Calculated properties

Within MACE-MPA-0 (machine-learned potential), WMo (Cmme) (+1% biaxial strain in the (010) plane) (remark: without LO-TO splitting) is found to have a top zone-centre optical mode of 222 cm-1.

Within GGA-PBEsol, In2BSb3 (I-4m2) is found to have a calculated band gap of 0.0 eV.

CoCuGe2 (Pmn21, #31) was studied in GGA-PBEsol, where its DOS within ~0.2 eV of E_F equals 0.464 states/eV per atom.

Co2Cu3Al5 (P4/mmm, #123) was studied in r²SCAN, where its net spin moment equals 0.1 μB/atom.

Ga2PAs (P-4m2, #115) (+0.5% biaxial strain in the (100) plane) was studied in GGA-PBEsol (remark: doubtful), where its average electronic part of the relative permittivity equals 12.19 and its isotropically averaged refractive index n(λ → ∞) equals 3.491.

Within GGA-PBEsol, Bi3Ta2N3O4 (I-4m2, #119) is found to have a cell volume per atom of 14 Å^3/atom.

Within MACE-MPA-0 (machine-learned potential), In3AlO6 (R3) (+1.5% biaxial strain in the (11-20) plane) is found to have a total energy per atom referenced to zero strain of 4.309 meV/atom and a direction-averaged in-plane stress σ_ip (positive for tension) of 3.769 GPa.

Within HSE, rock-salt LiBr (at 1 GPa) is found to have a calculated smallest valence-to-conduction band gap at the same k-point of 6.381 eV. Measurements on LiBr (Fm-3m) at ambient pressure find a band gap of 7.6 eV.

Within GGA-PBE, Ta3Mn2B (P4132, #213) is found to have a cell volume per atom of 15 Å^3/atom.

InBN2 (P3m1) was studied in PET-MAD-S 1.6 (machine-learned potential) (remark: doubtful: the cell is unstable against strain in DFT), where its c11 equals 1.44 GPa, its c12 equals 377.6 GPa, its c13 equals 116.1 GPa, its c33 equals 570.5 GPa and its c44 equals 42.74 GPa.

Ba2AgSb (Fm-3m, #225) (+3.38% shear strain between [110] and [001]) was studied in PET-OMat-S (machine-learned potential) (remark: without LO-TO splitting), where its top zone-centre optical mode equals 93 cm-1.

CeFeIrP2 (I-4m2, #119) was studied in LDA, where its cell volume per atom equals 15 Å^3/atom.

A 2D slab of Nb2SSe3 (on the lattice of Mo2SSe3) was studied in GGA-PBE, where its DOS within ~0.2 eV of E_F equals 0.915 states/eV per atom.

Within PW91, RuTaO4 (Cmmm) is found to have a DOS within ~0.2 eV of E_F of 0.621 states/eV per atom.

Within GGA-PBEsol, spinel CdAl2O4 (Fd-3m) is found to have a lowest zone-center optical phonon frequency (negative if imaginary) of 137.0 cm-1.

Within GFN1-xTB (tight binding), 2H-Ge (remark: without LO-TO splitting) is found to have a top zone-centre optical mode of 232 cm-1. In the lab, Ge (P63/mmc) shows a highest zone-centre phonon of 299 cm⁻¹ (4-layer polytype, powder, Raman).